| Crystal | Space group | System | Method | Remark | Result | experiment |
|---|---|---|---|---|---|---|
| SnO2 | P6222 | - | PBEsol+D3(BJ) | doubtful | orientationally averaged effective hole mass (harmonic average) 4.059 m_0 | - |
| TiHfPb2O6 | P4/mmm | - | PBEsol | - | volume 13.0 Å³/atom | - |
| wurtzite AlSb | - | +1.2% biaxial strain in the (0001) plane | PBE+D4 | - | volume 29.7 Å³/atom | unstrained AlSb (F-43m): volume = 28.86 Å³/atom (diffraction) |
| CdKF3 | Pm-3m | on the lattice of KZnF3 | WC | doubtful | orientationally averaged effective hole mass (harmonic average) 0.850 m_0 | - |
| trigonal Te | P3121 | +1.5% uniaxial strain along [11-20], other dimensions held | MACE-MPA-0+D3(BJ) (machine-learned potential) | doubtful: it relaxed to a cell whose proportions differ from the given one's by over 8%; without LO-TO splitting | highest optical phonon frequency at Γ 94 1/cm | unstrained Te (P3221): highest zone-centre phonon = 142 cm⁻¹ (Raman) |
| CrSSe | P2/m | - | rev-vdW-DF2 | doubtful | volume 17.4 Å³/atom | - |
| Al3InN4 | P63mc | +2% biaxial strain in the (0001) plane | PBEsol | - | volume 11.9 Å³/atom | - |
| TcWO6 | P4/mmm | - | PBEsol | - | formation enthalpy -1.83 eV per atom | - |